{"compound": "orthorhombic Ag2GeS3", "space_group": "Cmc21, no. 36", "method": "PBEsol", "length of lattice vector a [Å]": 11.67, "b lattice parameter [Å]": 6.895, "c [Å]": 6.428, "density [g/cm3]": 4.938, "average nearest-neighbor distance [Å]": 2.303, "separation of the closest pair of atoms [Å]": 2.188, "measured": "a = 11.791, b = 7.079, c = 6.344 Å (diffraction, on the paper's own axes), density 4.828 g/cm³ (orthorhombic, calculated from lattice parameters, X-ray)"}
{"compound": "GaB2P3", "space_group": "Cmc21", "system": "Si substituting for B (site 2 of 2), 25% Si", "method": "PBE", "length of lattice vector a [Å]": 3.469, "b lattice parameter [Å]": 19.05, "c [Å]": 5.641, "doped-site bond distance d_avg, averaged over the 4 nearest neighbours [Å]": 2.243, "lattice volume change on a per-atom basis [%]": 7.808}